Calculated properties

alpha-lithium nitride, at the r²SCAN equilibrium geometry / r2SCAN with spin-orbit coupling / theoretical band gap 1.48 eV; vs experiment: band gap 2.2 eV (300 K)
1T-palladium ditelluride / MS2 / theoretical band gap 0.00 eV; vs experiment: band gap 0 eV (C6, a metal, no gap)
cadmium orthosilicate in Fddd, No. 70 / DFT-HSE06 / theoretical band gap 3.22 eV
K2Si2O5 in Cc / SCAN / theoretical band gap 5.08 eV
EuO in Fm-3m / HSEsol / theoretical band gap 0.00 eV; vs experiment: band gap 1.12 eV
matlockite-type bismuth oxyiodide / r2SCAN0 / theoretical band gap 3.23 eV; vs experiment: band gap 1.74 eV (matlockite, indirect)
defect chalcopyrite mercury indium selenide, geometry: r2SCAN-rVV10 / PBE0 / theoretical band gap 2.04 eV; vs experiment: band gap 1.45 eV
trirutile zinc tantalate / r2SCAN0 / theoretical band gap 5.64 eV; vs experiment: ZnTa2O6 (Pbcn): band gap 4.36 eV
Ga4Pb4GeS12 in P-421c, No. 114, at the r²SCAN equilibrium geometry / r2SCAN0 / theoretical band gap 4.02 eV; vs experiment: band gap 2.35 eV (optical spectrum)
La4Cu6MnS10 in P-1 / PBE+D3 (remark: D3 may have made this false) / theoretical band gap 1.22 eV
B1 calcium sulfide / r2SCANh / theoretical band gap 3.43 eV; vs experiment: band gap 4.41 eV
Rb4GeP4S12 in C2/c, No. 15, geometry: r2SCAN-rVV10 / r2SCAN0 / theoretical band gap 4.07 eV; vs experiment: Rb4GeP4S12 (monoclinic): band gap 3.0 eV